DFT results

EAM (force field) predicts that trigonal W₃TaFe₈ (P3m1, trigonal) has an elastic constant C44 of 87.37 GPa.
PBEsol gives monoclinic InVSe₄ (P2₁/c, monoclinic) (ε_[010] = +0.5%, uniaxial) a density of states within about 0.4 eV of the Fermi level of 0.531 states/eV per atom, a spin polarisation near the Fermi level of 13.85 %, a largest spin moment on one atom of 1.472 μB, an energy relative to the unstrained cell of 0.181 meV/atom and a uniaxial stress, positive in tension of 0.577 GPa.
LDA gives hexagonal BN (P-6m2, hexagonal) (ε_biax = +3% in the (0001) plane) (remark: doubtful) a hole mass (harmonic mean over directions) of 0.918 m_e.
PBEsol gives tetragonal Bi₂O₂Te (I4/mmm, tetragonal) a density of 9.650 g/cm³, a mean distance to the nearest neighbour of 2.549 Å, a lattice constant a of 3.969 Å, a lattice constant c of 12.62 Å and a mean distance from the Te site to its 20 nearest neighbours of 3.645 Å. In experiments on Bi2O2Te (I4/mmm), a = 3.98, c = 12.7 Å (tetragonal layered).
PBE+D3(BJ) gives hexagonal TaWSe₄ (P-6m2, hexagonal) (ε_biax = +1% in the (0001) plane) a density of states within about 0.2 eV of the Fermi level of 0.419 states/eV per atom, an energy relative to the unstrained cell of 2.540 meV/atom and a mean in-plane stress, positive in tension of 2.120 GPa.
PBE+D3(BJ) predicts that cubic CsPbF₃ has a volume of 23.0 Å³/atom. As measured, it has a volume of 21.77 Å³/atom (diffraction).
MACE-MPA-0+D3(BJ) (machine-learned potential) predicts that trigonal BaSrMg₄Bi₄ (P-3m1, trigonal) (ε_[1-100] = +2.4%, uniaxial) has a volume of 32.5 Å³/atom.
LAK gives MgZn3Se4 (Pmm2) a mean electron mass of 0.17 m_e.
PET-OMAD-S (machine-learned potential) gives trigonal Mg₆S₃Te₂Se (P31m, trigonal) a volume of 26.3 Å³/atom.
PET-OMAD-S (machine-learned potential) gives trigonal B₄N₃P (P3m1, trigonal) a volume of 7.1 Å³/atom.
LDA gives rhombohedral Cs₂Tl₂I₃Cl₃ (R3m, rhombohedral) (+1% biaxial strain in (0001), no Poisson relaxation) a hole mass (harmonic mean over directions) of 0.680 m_e.
PBEsol predicts that monoclinic Ti₂SiO₆ (C2, monoclinic) (under uniaxial strain of -3% in the [001] direction, other dimensions fixed) has a mean distance to the nearest neighbour of 1.712 Å, a shortest distance from Ti to its first shell of neighbours of 1.801 Å and a longest distance from Ti to its first shell of neighbours of 1.816 Å.
r²SCAN predicts that cubic BaTi₂SnO₆ (Fm-3m, cubic) has a calculated smallest direct gap of 1.834 eV.
PBEsol predicts that monoclinic GaAl₂ (C2/c, monoclinic) (at 8 GPa) has a volume of 15.3 Å³/atom.
PBE predicts that Pt2Pd2GeSi3 (Pm) has a volume of 15.6 Å³/atom.
HSE06@PBE predicts that rhombohedral Li₄PCl (R-3m, rhombohedral) (ε_biax = -1.5% in the (0001) plane) has a calculated smallest direct gap of 1.451 eV.
BLYP predicts that zinc-blende CdS (F-43m) has a Poisson's ratio (Hill average) of 0.332, a longitudinal speed of sound in a polycrystal of 4.025 km/s, a transverse speed of sound in a polycrystal of 2.018 km/s and an elastic Debye temperature of 222.9 K. As measured, CdS (P63mc) has a Poisson's ratio of 0.38 and a longitudinal speed of sound of 4.5 km/s (300 K). As measured, CdS (hexagonal, point group 6mm, P63mc) has a transverse speed of sound of 1800 m/s (single crystal, shear mode). As measured, CdS (wurtzite, P63mc) has a Debye temperature of 219 K (0 K).
PBEsol predicts that trigonal MgZnTe₂ (P3m1, trigonal) (remark: doubtful) has a mean electronic relative permittivity of 7.210.
MS2 predicts that Cr3SnP (P-421m) (remark: doubtful) has a density of states within about 0.2 eV of the Fermi level of 0.461 states/eV per atom, a spin polarisation near the Fermi level of 59.49 % and a largest spin moment on one atom of 2.791 μB.
HSE06 gives orthorhombic W₂MoSi₆ (C222, orthorhombic) (+3% biaxial strain in (001), no Poisson relaxation) a calculated band gap of 0.31 eV.
PBE+D3(BJ) gives CuSbSe2 (Pmn21) an energy of formation of -0.03 eV/atom. Measurements on CuSbSe2 (Pnma) find a formation enthalpy of -98.4 kJ/mol (at 298 K, by electromotive force measurements).
r²SCAN gives a 2D form of SnPt₂Se₆ (lattice parameters set to SnPt₂S₆ values) an electron affinity of 4.49 eV.
PBE predicts that Al2PAs (R3m) has a lattice constant a of 3.971 Å, a lattice constant c of 19.46 Å, a density of 2.995 g/cm³, a mean distance to the nearest neighbour of 2.410 Å, a shortest distance from Al to its first shell of neighbours of 2.386 Å and a longest distance from Al to its first shell of neighbours of 2.478 Å.
PBEsol gives Ru3Co (P-6m2) (-2% biaxial strain in the (0001) plane) a volume of 12.3 Å³/atom.
revPBE predicts that cubic Bi₃AlN₄ (P-43m, cubic) has a calculated band gap of 0.00 eV.
PBEsol predicts that Hf2ZrTiO8 (Pm) (+1.6% uniaxial strain along [010]) has an energy relative to the unstrained cell of 1.658 meV/atom and a uniaxial stress, positive in tension of 3.234 GPa.
PBEsol gives a 2D form of Bi₂SeTe₂ an electron affinity of 3.85 eV.
PBE predicts that TaVO5 (P4/nmm) has a volume of 13.5 Å³/atom. In experiments on TaVO5 (Pnma), the volume is 16.19 Å³/atom (diffraction).
r²SCAN gives trigonal ScGaAlN₃ (P3m1, trigonal) a mean electronic relative permittivity of 5.494.
PBE gives GeSn2N4 (I-42d) (at 4 GPa) a change in volume of -7.439 %.
HSE06 gives chalcopyrite AgAlSe₂ a calculated band gap of 2.18 eV. In experiments on it, the band gap is 2.55 eV.
PBEsol gives BaSrZr2O6 (Amm2) (+2% biaxial strain in the (001) plane) (remark: doubtful) a hole mass (harmonic mean over directions) of 1.281 m_e.